| Compound | Space group | Case | Method | Remark | Result | experiment |
|---|---|---|---|---|---|---|
| In₂BAl₃N₆ | Cm | - | SevenNet-0 (machine-learned potential) | without LO-TO splitting | ω_max(Γ) 909 cm-1 | - |
| HgZnSeTe | R3m | -1% uniaxial strain along [11-20] | PET-OMAD-S+D3(BJ) (machine-learned potential) | without LO-TO splitting | ω_max(Γ) 219 cm-1 | - |
| Hf3TiO8 | Cmmm | - | rev-vdW-DF2+U | doubtful: it includes the strain energy of another functional's geometry | energy per atom referenced to the Immm atomic arrangement -0.465 meV atom⁻¹ | - |
| TaSnSe₄ | P2/m | uniaxial [001] strain of +4.5% | PBE+D3(BJ) | - | volume per atom 24.6 A^3/atom | - |
| Si₄Ge₃C | P-43m | biaxial ε∥ = +1%, (111) plane | PBE | doubtful | mean density of states in a window of roughly ±0.2 eV centred on EF 0.051 states/eV per atom | - |
| delafossite CuScO₂ | R-3m | external pressure of 6 GPa | MS2 | doubtful | Fermi velocity averaged over the Fermi surface 1.739 10⁵ m/s | - |
| half-Heusler HfNiSi | - | - | PBE | - | volume per atom 16.3 A^3/atom | - |
| FeB-type TiB | - | biaxial ε∥ = -0.8%, (001) plane | PBEsol | - | calculated energy band gap 0.00 eV | unstrained TiB (Pnma): band gap = 0 eV (a metal, no gap) |
| YOI | P4/nmm | - | PBE | doubtful: it includes the strain energy of another functional's geometry | heat of formation -2.79 eV per atom | - |
| Ti₂CoCu | P4/mmm | sheared by +4.5% between the [100] and [001] axes | PBEsol | doubtful | magnetic moment 0.08 μ_B/atom | - |
| HfTiO₄ | P2₁/m | - | r2SCAN | - | lattice parameter a 5.272 angstrom; lattice parameter b 3.370 angstrom; lattice constant c 7.404 angstrom; theoretical density 7.542 g/cm^3; average distance from each atom to its closest neighbor 1.976 angstrom; β (conventional cell) 103.6 ° | HfTiO4 (Pbcn): density = 7.21 g/cm³ |
| SnGeSi₂O₈ | C2 | biaxial ε∥ = -1.5%, (001) plane | PBEsol | doubtful: it includes the strain energy of another functional's geometry | E_strained − E_unstrained -0.977 meV atom⁻¹ | - |
| NaBiO₂ | R-3m | biaxial ε∥ = +1.5%, (10-10) plane | PBE | - | lattice parameter a 3.534 angstrom; lattice constant c 17.46 angstrom; theoretical density 6.884 g/cm^3; average distance from each atom to its closest neighbor 2.463 angstrom; smallest first-neighbour distance of bismuth 2.436 angstrom; maximum distance from Bi to its first-shell neighbors 2.452 angstrom | - |
| Ni₃Sn₄ | C2/m | external pressure of 6 GPa | PBE | - | lattice parameter a 12.08 angstrom; lattice parameter b 4.028 angstrom; lattice constant c 5.192 angstrom; theoretical density 8.879 g/cm^3; average distance from each atom to its closest neighbor 2.569 angstrom; smallest first-neighbour distance of nickel 2.515 angstrom | Ni3Sn4 (C2/m): a = 12.214, b = 4.06, c = 5.219 Å (diffraction, on the paper's own axes); Ni3Sn4 (C2/m) at ambient pressure: density = 8.65 g/cm³ (298 K) |
| MoSnS₂Se₂ | - | free-standing 2D crystal | r²SCAN+SOC | - | work function Φ 5.65 eV | - |
| cubic ZrO₂ | Fm-3m | - | AM05 | - | calculated energy band gap 3.25 eV | band gap = 5.8 eV (cubic fluorite, indirect) |
| B2 CoAl | Pm-3m | - | MACE-MPA-0 (machine-learned potential) | - | Voigt–Reuss–Hill shear modulus 116.0 GPa; Young's modulus E in the Hill approximation 289.1 GPa; elastic stiffness constant C11 307.1 GPa; elastic stiffness constant C12 130.8 GPa; elastic stiffness constant C44 139.4 GPa; VRH Poisson's ratio 0.246 | Young's modulus = 300 GPa (B2, 250 K) |
| Ge3Si13 | Pm | -0.75% biaxial strain in the (001) plane | PBE0@PBE | - | calculated lowest direct bandgap 1.797 eV | - |
| Ba₂SnTiO₆ | Amm2 | uniaxial [001] strain of +1% | r2SCAN | doubtful | orientationally averaged effective hole mass (harmonic average) 1.180 m0 | - |
| BiAlO₃ | R3m | external pressure of 5 GPa | PBE | - | electron band mass 0.26 m0 | - |
| HfZrTiGeO₈ | I-4 | - | PBE | - | lattice parameter a 4.945 angstrom; lattice constant c 10.57 angstrom; theoretical density 6.656 g/cm^3; average distance from each atom to its closest neighbor 1.881 angstrom; smallest first-neighbour distance of hafnium 2.113 angstrom; maximum distance from Hf to its first-shell neighbors 2.303 angstrom | - |
| Cs2PdI6 | Fm-3m | - | HSEsol | - | calculated energy band gap 0.45 eV | - |
| CdMnSSe | Cm | sheared by +2.4% between the [010] and [001] axes | PBEsol | - | maximum spin magnetic moment on a single atom 4.100 Bohr magnetons; E_strained − E_unstrained 0.533 meV atom⁻¹; τ_shear 0.299 GPa | - |
| LiFe₂Tl | P6₃/mmc | - | SevenNet-l3i5 (machine-learned potential) | - | heat of formation 0.37 eV per atom | - |